DFT results

With PBEsol, we obtain for the P_{i}^0 defect in sodium trithiophosphate (Na3POS3) (Cmc2_1) (32-atom host supercell) (remark: doubtful) a computed widest gap near the Fermi level of 1.355 eV.
Calculations on Cu substituting for Si in thortveitite (Sc2Si2O7) (C2/m) (16.7% Cu) with HSE06 yield a computed widest gap near the Fermi level of 3.385 eV, a computed gap between filled and empty levels of 1.589 eV, a net spin moment of the cell of 3 μB and a largest spin moment on one atom of 1.124 μB.
With HISS, we obtain for the Te_{S} defect (4-fold site) in magnesium disulfate (MgS2O7) (P-1) (sublattice concentration 1/8) a computed widest gap near the Fermi level of 6.449 eV and a computed gap between filled and empty levels of 6.449 eV.
With HSE06, we obtain for the Zn_{In} defect in K2TlInO4 (P2/m) (sublattice concentration 1/4) a computed widest gap near the Fermi level of 1.885 eV, a computed gap between filled and empty levels of 0.477 eV, a net spin moment of the cell of 1 μB and a largest spin moment on one atom of 0.259 μB.
Calculations on a sheet of Sr2CaI6 with HSE06 yield a computed widest gap near the Fermi level of 5.275 eV and a computed gap between filled and empty levels of 5.275 eV.
Calculations on Li2MoOF5 (Cm) with r²SCAN yield a computed widest gap near the Fermi level of 3.132 eV and a computed gap between filled and empty levels of 1.687 eV.
With DD-PBE0, we obtain for Cl substituting for O (site 3 of 3) in La2CrO6 (C2/c) (1 in 24) a computed widest gap near the Fermi level of 2.742 eV, a computed gap between filled and empty levels of 2.742 eV, a net spin moment of the cell of 1 μB and a largest spin moment on one atom of 0.822 μB. Experiment gives undoped La2CrO6 (C2/c) a band gap of 2.39 eV (powder, diffuse reflectance absorption edge).
Calculations on the W_{Re} defect in nickel(II) perrhenate (NiRe2O8) (P-3m1) (sublattice concentration 1/6) with HSE06 yield a computed widest gap near the Fermi level of 3.834 eV, a computed gap between filled and empty levels of 0.840 eV, a net spin moment of the cell of 7 μB and a largest spin moment on one atom of 1.837 μB.
Calculations on the S_{C} defect (site 6 of 7) in 21R-carborundum (14.3% S doping) with HSE06 (remark: doubtful) yield a computed widest gap near the Fermi level of 0.204 eV. As measured, undoped SiC (21R, R3m) has a band gap of 2.86 eV (exciton energy gap, at 4.2 or 6 K).
With PBEsol, we obtain for the P_{S} defect (site 3 of 3) in Ba2HgS3 (Pnma) (8.33% P doping) (remark: doubtful) a computed widest gap near the Fermi level of 0.657 eV.
With r2SCAN+D3(BJ)-ATM, we obtain for Ga substituting for Hg (4-fold site) in Cs2H2Hg3OI8 (P1) (1 in 6) a computed widest gap near the Fermi level of 1.937 eV and a computed gap between filled and empty levels of 0.000 eV.
Calculations on Rb2FeI4 (P2_1) with vdW-DF-cx yield a computed widest gap near the Fermi level of 1.019 eV and a computed gap between filled and empty levels of 0.000 eV.
Calculations on the V_{I}^0 defect (next to 6 Sr) in SrCaNI (P-6m2) (32-atom host supercell) with LDA (remark: doubtful: the moment doesn't fit the electron count, so bands are partly filled on this k-mesh) yield a computed widest gap near the Fermi level of 1.082 eV and a computed gap between filled and empty levels of 0.000 eV.
With r²SCAN, we obtain for the V_{O}^0 defect (site 4 of 6) in a sheet of HBiSe2O6 (30-atom host supercell) a computed widest gap near the Fermi level of 2.732 eV and a computed gap between filled and empty levels of 2.732 eV.
Calculations on Na2InRhO4 (P2/m) with DD-r2SCANH yield a computed widest gap near the Fermi level of 3.873 eV and a computed gap between filled and empty levels of 3.873 eV.
With r2SCANh, we obtain for Ga substituting for Sc (site 1 of 3) in Y2Sc3InN6 (Pm) (1 in 6) a computed widest gap near the Fermi level of 1.884 eV and a computed gap between filled and empty levels of 1.884 eV.